Compound & Symmetry & Case & Method & Remark & Result & expt. \\
\hline
HgZnSe$_{2}$ & P3m1, no. 156 & - & MACE-MPA-0+D3(BJ) (machine-learned potential) & - & B$_{0}$ 53 GPa & - \\
BaSnCO & P3m1 & - & DFT-PBE & doubtful: it includes the strain energy of another functional's geometry & enthalpy of formation -0.49 eV atom⁻¹ & - \\
VWO$_{5}$ & Amm2, no. 38 & - & DFT-PBEsol & - & atomic volume 12.4 Å³/atom & - \\
YPt$_{2}$SnP & P4/nmm, no. 129 & - & DFT-PBEsol & - & atomic volume 19.2 Å³/atom & - \\
V2TaNbO8 & C2/m & +3% biaxial strain in the (100) plane, other dimensions held & DFT (LDA) & - & magnetic moment per atom 0.31 Bohr magnetons per atom & - \\
calcium nitride chloride & R$\bar{3}$m, no. 166 & -2% [0001] uniaxial strain & DFT-PBEsol & - & average lateral strain 0.380 % & - \\
gamma-molybdenum monocarbide & - & - & DFT (r2SCAN) & - & min. optical phonon freq. at Γ (imag. as negative) 513.5 cm⁻¹ & - \\
Fe$_{2}$Co$_{3}$Ag$_{3}$ & P4mm, no. 99 & -0.75% [001] uniaxial strain & DFT (LDA) & - & magnetic moment per atom 1.23 Bohr magnetons per atom & - \\
Hf2ZrTiO8 & P-42m & -3% uniaxial strain along [110], other dimensions held & DFT-PBE & - & calculated minimum vertical band gap 3.413 eV & - \\
YFe$_{2}$Si$_{2}$ & I4/mmm, no. 139 & - & DFT-PBEsol & - & lattice parameter a 3.919 Å; unit cell dimension c 9.487 Å; crystal density 5.853 g cm⁻³; mean NN distance 2.411 Å; shortest Fe nearest-neighbour distance 2.253 Å; maximum first-shell Fe–neighbour separation r$_{max}$ 2.253 Å & a = 3.91, c = 9.92 Å (powder) \\
rock-salt SnS & Fm-3m & - & DFT-PBEsol & - & crystal density 5.292 g cm⁻³; mean NN distance 2.871 Å; lattice parameter a 5.741 Å; mean distance between the sulfur site and the 6 closest atoms 2.871 Å & a = 5.8 Å (diffraction); SnS (Pnma): density 5.08 g/cm³ (288 to 298 K) \\
LaRbO$_{2}$ & R$\bar{3}$m, no. 166 & under 10 GPa & revPBE+D3(BJ) & - & atomic volume 20.3 Å³/atom & LaRbO2 (R-3m) at ambient pressure: volume 19.82 Å³/atom (diffraction) \\
MgZn$_{3}$O$_{4}$ & Cm, no. 8 & +0.5% [001] uniaxial strain & HSE06@PBE & - & calculated minimum vertical band gap 3.116 eV & MgZn3O4 (alloy, P63mc): band gap 3.83 eV (film, optical absorption) \\
TiCo2Al2 & I4/mmm & +2% biaxial strain in the (001) plane & DFT-PBE & - & magnetic moment per atom 0.52 Bohr magnetons per atom & - \\
distrontium rhodate & I4/mmm, no. 139 & under 10 GPa & DFT-PBEsol & - & (V − V$_{0}$)/V$_{0}$ -6.003 % & - \\
K$_{2}$MgHfO$_{4}$ & C2/m, no. 12 & -1% [001] uniaxial strain & DFT-PBE & doubtful & hole effective mass (harmonic mean over directions) 2.041 m_0 & - \\
Ga$_{3}$B$_{2}$NP$_{4}$ & R3m, no. 160 & - & DFT (r2SCAN) & - & lattice parameter a 3.468 Å; unit cell dimension c 43.21 Å; crystal density 4.080 g cm⁻³; mean NN distance 2.004 Å; shortest Ga nearest-neighbour distance 2.095 Å; maximum first-shell Ga–neighbour separation r$_{max}$ 2.325 Å & - \\
Sc3BiO6 & R3 & +1% uniaxial strain along [0001] & hybrid DFT (HSE06) & - & calculated band-gap energy 4.24 eV & - \\
Ga$_{2}$PAs & Cm, no. 8 & (010) in-plane biaxial strain of +1.2% & GFN1-xTB (tight binding) & - & E(ε) − E(0) 2.664 meV per atom; average in-plane stress (tensile positive) 1.429 GPa & - \\
PtNiGeSi & Pmn2$_{1}$, no. 31 & +1.5% [010] uniaxial strain & DFT (LDA) & - & atomic volume 13.9 Å³/atom & - \\
titanium carbide & P6$_{3}$mc, no. 186 & - & revTPSS & - & electronic DOS in a window of about ±0.2 eV centered on the Fermi energy 0.126 states/eV per atom & - \\
RhAuCu$_{2}$Zn$_{4}$ & Pmmm, no. 47 & - & DFT-PBE & - & electronic DOS in a window of about ±0.2 eV centered on the Fermi energy 0.349 states/eV per atom & - \\
Hf$_{2}$ZrSe$_{4}$Te$_{2}$ & C2/m, no. 12 & (100) in-plane biaxial strain of +2.4% & PBE+D3(BJ) & - & lattice parameter a 14.26 Å; cell parameter along the b axis 3.861 Å; unit cell dimension c 9.227 Å; crystal density 6.975 g cm⁻³; mean NN distance 2.712 Å; shortest Hf nearest-neighbour distance 2.654 Å & - \\
InSb$_{3}$Se$_{2}$Te$_{4}$ & Cm, no. 8 & - & DFT-PBEsol & - & enthalpy of formation -0.20 eV atom⁻¹ & - \\
IrAgCd4Ga2 & R3m & - & DFT-PBEsol & - & crystal density 9.564 g cm⁻³; mean NN distance 2.704 Å; lattice parameter a 4.333 Å; unit cell dimension c 28.49 Å; mean distance between the gallium site and the 14 closest atoms 3.179 Å & - \\
2H-SiC & P63mc & started as wurtzite & GFN1-xTB (tight binding) & - & calculated minimum vertical band gap 4.221 eV & SiC (cubic, F-43m): smallest direct gap 6.0 eV (300 K) \\
In$_{3}$GaTe$_{4}$ & - & two-dimensional (2D) nanosheet, biaxial strain ε$_{∥}$ = +1.5% & GLLB-SC & - & calculated band-gap energy 1.82 eV & - \\
TaCo$_{2}$Al & P4/mmm, no. 123 & - & SevenNet-l3i5 (machine-learned potential) & doubtful: it relaxed to a cell whose proportions differ from the given one's by over 8% & elastic constant C$_{44}$ 79.99 GPa; Poisson's ratio ν$_{H}$ in the Hill approximation 0.390; longitudinal wave speed c$_{L}$ in a polycrystal 5.383 km/s; polycrystalline transverse sound velocity 2.285 km/s; Debye temperature from elastic constants 327.0 K & - \\
AlBAs2 & - & sheet & DFT (LDA) & - & calculated band-gap energy 1.54 eV & - \\
Ge$_{5}$SiN$_{8}$ & I$\bar{4}$, no. 82 & (001) in-plane biaxial strain of -0.5% & DFT-PBEsol & - & lattice parameter a 6.765 Å; unit cell dimension c 6.780 Å; crystal density 5.387 g cm⁻³; mean NN distance 1.813 Å; shortest Si nearest-neighbour distance 1.760 Å; maximum first-shell Si–neighbour separation r$_{max}$ 1.760 Å & - \\
YScAl$_{2}$O$_{6}$ & P$\bar{3}$m1, no. 164 & (10$\bar{1}$0) in-plane biaxial strain of +2.4% & GW (G₀W₀@PBE) & - & calculated band-gap energy 5.65 eV & - \\
SnSiGe2 & P3m1 & +1.2% uniaxial strain along [11-20] & GFN1-xTB (tight binding) & without LO-TO splitting & highest optical phonon frequency at Γ 377 cm⁻¹ & - \\